DFT results

MACE-MPA-0 (machine-learned potential) gives Fe in Fm-3m a volume of 10.3 Å³ per atom. When Fe (Im-3m) is measured, the volume is 11.64 Å³/atom (10 K, diffraction).
PET-OMAD-S (machine-learned potential) gives Ge₂Si in Imm2 an energy of formation of 0.01 eV per atom.
PBEsol predicts that InP (ε_biax = +1.2% in the (001) plane) has a lowest optical phonon at the zone centre (negative if imaginary) of 290.2 cm⁻¹.
SevenNet-0 (machine-learned potential) predicts that Hf₂PbSrO₆ in Amm2 has a lowest optical phonon at the zone centre (negative if imaginary) of 51.41 cm⁻¹.
PBE predicts that PtIrSi₂ in P2₁/m (+1.5% biaxial strain in (010), no Poisson relaxation) has a density of states within about 0.2 eV of the Fermi level of 0.138 states/eV per atom.
PBE gives Ta₃C₂ in R3m an energy of formation of -0.56 eV per atom.
SCAN predicts that W₃VSi₈ in Immm (remark: doubtful: the average over energy may be far from the value at the Fermi level itself, and can even change the other way) has a density of states within about 0.4 eV of the Fermi level of 0.235 states/eV per atom.
r2SCAN predicts that TiWTa₄C₆ in C2/m (ε_biax = -1.2% in the (100) plane) has a density of states within about 0.4 eV of the Fermi level of 0.305 states/eV per atom, an energy relative to the unstrained cell of 6.535 meV/atom and a mean in-plane stress, positive in tension of -8.035 GPa.